Simulation summary

[r2SCAN] MgLaZn2Ga [I-4m2]: D(E) averaged from about 0.2 eV below to about 0.2 eV above EF = 0.494 states/eV per atom, Drude plasma energy ħω_p averaged over directions = 4.577 eV, intraband plasma frequency ωp (E ∥ ab) = 4.571 eV, c-axis Drude plasma frequency = 4.591 eV, direction-averaged resistivity scaling figure of merit (ρ0λ) = 14.72 10⁻¹⁶ Ω m², ρλ perpendicular to the c-axis = 14.58 10⁻¹⁶ Ω m²
[SevenNet-0 (machine-learned potential)] GaNbF6 [Fm-3m]: average volume per atom = 23.9 Å3/atom
[TM] tetragonal ordered Mg₀.₅Cd₀.₅Se [P-4m2, no. 115], -1.2% biaxial strain in the (001) plane: strain energy = 1.035 meV atom⁻¹, mean in-plane stress (negative in compression) = -0.471 GPa
[r2SCAN] tetragonal KAlSiO₄ [I-4, no. 82], +3.6% biaxial strain in the (110) plane, other dimensions held: ⟨dNN⟩ = 1.832 Å, shortest O–neighbor distance in the first coordination shell = 1.626 Å, distance from oxygen to the furthest atom in its first coordination sphere = 1.757 Å
[optB86b-vdW] H2SeCl [P1]: average volume per atom = 19.0 Å3/atom
[SevenNet-0 (machine-learned potential)] cubic yttrium scandium carbide Y₂Sc₆C [Fm-3m, no. 225]: longitudinal sound speed in the polycrystalline material = 4.475 km/s, aggregate shear-wave velocity VS = 1.835 km/s, θD from elastic constants = 212.7 K
[HSE06] β-MgAgSb: D(E) averaged from about 0.2 eV below to about 0.2 eV above EF = 0.103 states/eV per atom
[LDA] rhombohedral intermetallic Hf₂RhAl₃ [R-3m, no. 166]: average volume per atom = 16.1 Å3/atom
[HSE06] cubic zinc hafnium oxide Zn₆HfO₈ [Fm-3m, no. 225]: me* = 0.25 m_e
[PBEsol] LaInSe2 [P21] (remark: doubtful: it relaxed to a cell whose proportions differ from the given one's by over 8%): average volume per atom = 25.8 Å3/atom
[HSE06] Ca6Se3TeS2 [C2/m] (remark: without LO-TO splitting): highest phonon wavenumber at q = 0 (without LO–TO splitting) = 250 1/cm
[PBEsol] tetragonal intermetallic SrNb₂Ir₂ [I4/mmm, no. 139] (remark: without LO-TO splitting): highest phonon wavenumber at q = 0 (without LO–TO splitting) = 247 1/cm
[PBEsol] tetragonal intermetallic MgHf₂Ir₃ [P4/mmm, no. 123], on the lattice of MgNb2Ir3: D(E) averaged from about 0.2 eV below to about 0.2 eV above EF = 0.513 states/eV per atom, Drude plasma energy ħω_p averaged over directions = 6.373 eV, intraband plasma frequency ωp (E ∥ ab) = 6.152 eV, c-axis Drude plasma frequency = 6.794 eV, direction-averaged resistivity scaling figure of merit (ρ0λ) = 9.209 10⁻¹⁶ Ω m², ρλ perpendicular to the c-axis = 9.494 10⁻¹⁶ Ω m²
[HSE06] Mg5ZnSe2Te4 [P3m1]: me* = 0.18 m_e
[BLYP+D3(BJ)] zinc-blende ZnS [F-43m, no. 216], +4.5% shear strain between [110] and [001]: min. optical phonon freq. at Γ (imag. as negative) = 276.3 1/cm, average ε∞ = 5.899, mean long-wavelength refractive index = 2.429 [observed: unstrained ZnS (F-43m): electronic permittivity = 5.13; unstrained ZnS (β, F-43m): refractive index = 2.36 (single crystal, at 600 nm)]
[BLYP] hexagonal VTaCO [P-6m2, no. 187]: average volume per atom = 12.3 Å3/atom
[r2SCAN] cubic intermetallic MgZrCuAg [F-43m, no. 216]: density = 6.790 g/cm^3, ⟨dNN⟩ = 2.835 Å, lattice constant a = 6.548 Å, average nearest-neighbor distance at the 8-coordinate Cu site = 2.835 Å
[DD-PBE0] rhombohedral CaSrSTe [R3m, no. 160]: theoretical minimum direct band gap = 3.486 eV
[PBEsol] monoclinic BaCF [C2/m, no. 12]: average volume per atom = 20.8 Å3/atom
[HSE06] hexagonal KICl₂ [P6₃/mmc, no. 194]: theoretical band-gap energy = 3.19 eV
[HSE06] MgSc2GeO6 [P-3m1], +0.8% biaxial strain in the (0001) plane: theoretical band-gap energy = 0.74 eV
[revTPSS] TiIr6Rh [Fm-3m]: ΔEf = -0.37 eV per atom
[PBEsol] tetragonal rubidium lithium gallium sulfide RbLiGa₂S₄ [I-4, no. 82]: ΔEf = -0.95 eV per atom
[PET-OMat-S (machine-learned potential)] orthorhombic intermetallic Mo₅Ir [Cmmm, no. 65] (remark: without LO-TO splitting): highest phonon wavenumber at q = 0 (without LO–TO splitting) = 237 1/cm